First-principles data

As measured, unstrained Si3N4 (P31c) has an optical gap of 5.6 eV (powder, diffuse reflectance edge). We ran r2SCAN on α-silicon nitride (-1.2% biaxial strain in the (0001) plane) and found that its computed VBM–CBM gap is 5.5 eV.

In the lab, unstrained MnTe (NiAs type, P63/mmc) shows a band gap of 1.3 eV. When MnTe in Fm-3m (+1.5% biaxial strain in the (111) plane, other dimensions held) is calculated with PBEsol (remark: not the ground state), the computed VBM–CBM gap is 0.0 eV.

When MgGaAlSe$_{4}$ in I$\bar{4}$ (at 4 GPa) is calculated with LDA, the computed VBM–CBM gap is 2.1 eV.

When Mg$_{2}$CdZn$_{2}$Te$_{5}$ in Imm2 (-0.75% biaxial strain in the (010) plane) is calculated with PBE0+D3(BJ)-ATM, the computed VBM–CBM gap is 3.0 eV.

When SiO2 (α-quartz, P3121) at ambient pressure is measured, the band gap is 8.9 eV. We ran PBE on silica (SiO$_{2}$) in P4$_{1}$2$_{1}$2 (at 5 GPa) and found that its computed VBM–CBM gap is 5.8 eV.

In the lab, unstrained TiO2 (phase not stated) shows a band gap of 3.2 eV. When TiO2 in Fm-3m (on the lattice of ZrO2) is calculated with r2SCAN, the computed VBM–CBM gap is 1.3 eV.

We ran GW (G0W0 from PBE) on ordered Cs$_{0.5}$K$_{0.5}$F in P4/mmm and found that its computed VBM–CBM gap is 8.2 eV.

Measurements on HfSiO4 (amorphous) find a band gap of 6.0 eV. When HfSiO4 in C2/m is calculated with r2SCAN, the computed VBM–CBM gap is 4.8 eV.

We ran PBE+D3(BJ) on Sr$_{3}$Fe$_{2}$O$_{5}$Br$_{2}$ in I4/mmm (+0.75% uniaxial strain along [001]) and found that its computed VBM–CBM gap is 0.0 eV.

Measurements on unstrained AlCu (body-centered orthorhombic) find a band gap of 0 eV (metallic, no gap). When AlCu in R$\bar{3}$m (+1% biaxial strain in the (10-10) plane) is calculated with PBE, the computed VBM–CBM gap is 0.0 eV.

We ran HSE06 on CdHgZn2S4 in P3m1 and found that its computed VBM–CBM gap is 1.7 eV.

Measurements on Ga2O3 (R-3c) find a band gap of 5.1 eV (α, corundum). We ran GW (G0W0 from PBE) on α-gallium oxide and found that its computed VBM–CBM gap is 4.5 eV.

When In2GaYN4 in Pm (at 1.5 GPa) is calculated with HSE06@PBE, the computed VBM–CBM gap is 1.7 eV.

As measured, AlN (P63mc) has a band gap of 6.0 eV (direct). When wurtzite AlN in P63mc is calculated with WC, the computed VBM–CBM gap is 4.1 eV.

When Ga3AsSb2 in Imm2 (+0.5% uniaxial strain along [010]) is calculated with BLYP, the computed VBM–CBM gap is 0.0 eV.

In experiments on CsTlCl3 (perovskite), the optical gap is 2.5 eV (approximate value). We ran PBEsol on cesium thallium trichloride (CsTlCl$_{3}$) in Fm$\bar{3}$m and found that its computed VBM–CBM gap is 0.7 eV.

We ran HSE06 on stannite-type Cu$_{2}$CdSiTe$_{4}$ (at 8 GPa) and found that its computed VBM–CBM gap is 1.4 eV.

We ran PBEsol0 on LaCuAsCl in R3m and found that its computed VBM–CBM gap is 3.4 eV.

We ran rev-vdW-DF2 on Mo$_{2}$SSe$_{2}$Te in P3m1 and found that its computed VBM–CBM gap is 0.3 eV.

We ran PBE on a 2D form of CdCoBr$_{4}$ (+1% biaxial strain in its plane) and found that its computed VBM–CBM gap is 0.6 eV.

When SrAg$_{2}$Sn$_{2}$ in I4/mmm is calculated with PBE, the computed VBM–CBM gap is 0.0 eV.

Experimentally, CdS (F-43m) has a band gap of 2.4 eV (zincblende, 300 K, direct). We ran PBEsol+U on zinc-blende cadmium sulfide in F$\bar{4}$3m and found that its computed VBM–CBM gap is 1.0 eV.

When unstrained Ta2O5 (Amm2) is measured, the band gap is 4.0 eV (powder, diffuse reflectance). We ran LDA on Ta2O5 in Pbam (-1.2% biaxial strain in the (010) plane) and found that its computed VBM–CBM gap is 3.0 eV.

We ran HSE06@PBE on thortveitite-type indium disilicate and found that its computed VBM–CBM gap is 4.7 eV.

We ran r2SCAN on HfWTi2O8 in Cm and found that its computed VBM–CBM gap is 0.0 eV.

We ran HSE06 on TaMo$_{3}$S$_{5}$Se$_{3}$ in P3m1 (+1% biaxial strain in the (0001) plane) and found that its computed VBM–CBM gap is 0.0 eV.

We ran SCAN on ScInAl$_{2}$N$_{4}$ in Pm (+1.5% biaxial strain in the (100) plane, other dimensions held) and found that its computed VBM–CBM gap is 2.4 eV.

In experiments on unstrained Zr2Si (tetragonal, I4/mcm), the band gap is 0 eV (metallic, no gap). When dizirconium silicide (Zr$_{2}$Si) in I4/mcm (+3% biaxial strain in the (001) plane) is calculated with LDA, the computed VBM–CBM gap is 0.0 eV.

As measured, unstrained AlSb (zincblende, F-43m) has a band gap of 1.58 eV (300 K). We ran GW (G0W0 from PBE) on wurtzite aluminum antimonide in P6$_{3}$mc (-2.25% uniaxial strain along [0001], other dimensions held) and found that its computed VBM–CBM gap is 1.4 eV.

We ran RPBE on ScInAl$_{2}$O$_{6}$ in R3 (+2% biaxial strain in the (11-20) plane) and found that its computed VBM–CBM gap is 3.1 eV.

When La$_{3}$Y$_{3}$TaNbO$_{14}$ in P1 (+1.6% biaxial strain in the (001) plane) is calculated with PBE, the computed VBM–CBM gap is 3.2 eV.

We ran HSEsol on a 2D form of titanium disulfide (TiS$_{2}$) (on the lattice of TiSe2) and found that its computed VBM–CBM gap is 0.9 eV.